Computed values

Compound  Symmetry  Case  experiment  Theory  Remark  Result
alpha-Sm  R-3m  -  -  GGA-PBEsol  4f moments left out  magnetization M 0.00 μB per atom
Cs2W3O9(TeO3)  P6_3  -  -  r2SCAN+rVV10  -  elastic stiffness c33 59.3 GPa; elastic stiffness c44 24.3 GPa; elastic stiffness c66 51.3 GPa
LiH  Fm-3m  -  refractive index 1.9847 (at 589.2 nm, 298 K, prism refraction)  HSEsol  of the electrons alone, at long wavelengths  refractive index 2.03; birefringence 0.000
cesium hexaiodostannate double perovskite  -  -  volume 43.67 Å³/atom (293 K, diffraction)  r2SCAN+D3  -  volume 44.2 Å3/atom
zinc-blende BeSe  F-43m  -  a = 5.14 Å (cF8)  SCAN  -  unit-cell edge length a 5.156 Å
cadmium telluride  -  -  refractive index 2.7 (at 3000 nm)  PBE0  of the electrons alone, at long wavelengths  refractive index 2.64; birefringence 0.000
lanthanum magnesium titanate  P2_1/c  -  volume 12.10 Å³/atom (diffraction)  GGA-PBE  -  volume 12.5 Å3/atom
weissbergite (TlSbS2)  P-1  on the r2SCAN+rVV10 structure  electronic permittivity 10.732 (300 K, refractive index dispersion)  r²SCAN  -  high-frequency dielectric constant ε∞ 9.17
hexagonal close-packed technetium  -  -  volume 14.30 Å³/atom (diffraction)  revTPSS  -  volume 14.1 Å3/atom
Y2Mo4O15  P21/c  -  a = 6.811, b = 9.583, c = 10.512 Å (monoclinic, single crystal, 293 K, single-crystal X-ray diffraction, on the paper's own axes)  r²SCAN  -  b-axis lattice constant 9.606 Å; unit-cell parameter c 10.592 Å; β 105.28 °
A15-type V3Ge  -  -  -  optB88-vdW  -  magnetization M 0.00 μB per atom
Li2Pt3B  P4_332  -  -  SCAN  -  formation enthalpy -0.67 eV per atom